Calculated properties

We ran PET-MAD-S 1.6 (machine-learned potential) on Mg$_{2}$BeCd$_{3}$Se$_{6}$ (space group P3m1, #156) and found that its cell volume per atom is 26.1 Å³ per atom.
We ran rVV10 on C$_{4}$H$_{5}$BrAtN$_{3}$ (space group P$\bar{1}$, #2) and found that its cell volume per atom is 14.2 Å³ per atom.
When TiVN$_{2}$ (space group R$\bar{3}$m, #166) (+2.4% [11$\bar{2}$0] uniaxial strain) is calculated with PET-OMAD-S (machine-learned potential), the cell volume per atom is 8.9 Å³ per atom.
We ran MACE-MPA-0 (machine-learned potential) on Co$_{2}$Pt$_{3}$ (space group C2/m, #12) and found that its cell volume per atom is 14.0 Å³ per atom.
As measured, SiSe2 (Ibam) has a volume of 28.28 Å³/atom (diffraction). When SiSe$_{2}$ (silicon diselenide) (space group P$\bar{3}$m1, #164) is calculated with r²SCAN+D3(BJ), the cell volume per atom is 21.5 Å³ per atom.
When SnHg$_{3}$S$_{4}$ (space group P$\bar{4}$3m, #215) ((001) in-plane biaxial strain of -1%) is calculated with PBEsol, the cell volume per atom is 26.9 Å³ per atom.
When C$_{2}$H$_{12}$Ga$_{2}$N$_{2}$ (space group P2$_{1}$/c, #14) (pressurized to 2 GPa) is calculated with rVV10, the cell volume per atom is 8.4 Å³ per atom.
When NiCu$_{2}$ (space group P$\bar{3}$m1, #164) is calculated with PBEsol, the cell volume per atom is 11.0 Å³ per atom.
We ran r2SCAN on TiAuF$_{6}$ (space group Fm$\bar{3}$m, #225) and found that its cell volume per atom is 17.3 Å³ per atom.
We ran PBEsol on IrAg2CuAl4 (space group P3m1) and found that its cell volume per atom is 15.6 Å³ per atom.
As measured, ZnSnAs2 (I-42d) has a volume of 25.04 Å³/atom (diffraction). When ZnSnAs$_{2}$ (zinc tin arsenide) (space group Ama2, #40) is calculated with PBEsol, the cell volume per atom is 25.1 Å³ per atom.
Measurements on C22F14 (C2/m) at ambient pressure find a volume of 12.50 Å³/atom (diffraction). When C$_{22}$F$_{14}$ (perfluoropentacene) (space group C2/m, #12) (pressurized to 2 GPa) is calculated with r²SCAN+rVV10, the cell volume per atom is 10.8 Å³ per atom.
When CoSnO$_{3}$ (cobalt metastannate) (space group R$\bar{3}$, #148) (-2% [0001] uniaxial strain) is calculated with PET-OMat-S (machine-learned potential), the cell volume per atom is 11.7 Å³ per atom.
We ran PBEsol on HfVMo$_{2}$N$_{4}$ (space group P3m1, #156) ((0001) in-plane biaxial strain of +0.5%) and found that its cell volume per atom is 10.0 Å³ per atom.
When YGaH$_{4}$F$_{2}$ (space group I4/mmm, #139) is calculated with SevenNet-0 (machine-learned potential), the cell volume per atom is 15.4 Å³ per atom.
When Cs$_{2}$NaP (space group P6$_{3}$/mmc, #194) is calculated with vdW-DF3-opt2, the cell volume per atom is 37.5 Å³ per atom.
Experimentally, C3H9Br2IS (C2/c) has a volume of 15.46 Å³/atom (293 K, diffraction). When C$_{3}$H$_{9}$Br$_{2}$IS (space group C2/c, #15) is calculated with HSE06, the cell volume per atom is 17.0 Å³ per atom.
We ran HSE06 on Ba$_{2}$NiPdO$_{6}$ (space group R3, #146) and found that its cell volume per atom is 14.5 Å³ per atom.
We ran LDA on SnSeHBr (space group R3m, #160) and found that its cell volume per atom is 18.6 Å³ per atom.
We ran PBEsol on Cu2In (space group C2/m) and found that its cell volume per atom is 14.8 Å³ per atom.
When LaCoAlGa (space group Cmc21) is calculated with HSE06, the cell volume per atom is 18.6 Å³ per atom.
We ran PBEsol on In$_{4}$AlN$_{3}$As$_{2}$ (space group Cm, #8) and found that its cell volume per atom is 18.4 Å³ per atom.
When C$_{4}$H$_{5}$I$_{3}$O$_{3}$ (space group P$\bar{1}$, #2) (pressurized to 6 GPa) is calculated with rVV10, the cell volume per atom is 12.5 Å³ per atom.
In the lab, Cr3Pt (Pm-3n) at ambient pressure shows a volume of 13.08 Å³/atom (diffraction). When A15 Cr$_{3}$Pt (pressurized to 10 GPa) is calculated with PBEsol, the cell volume per atom is 11.9 Å³ per atom.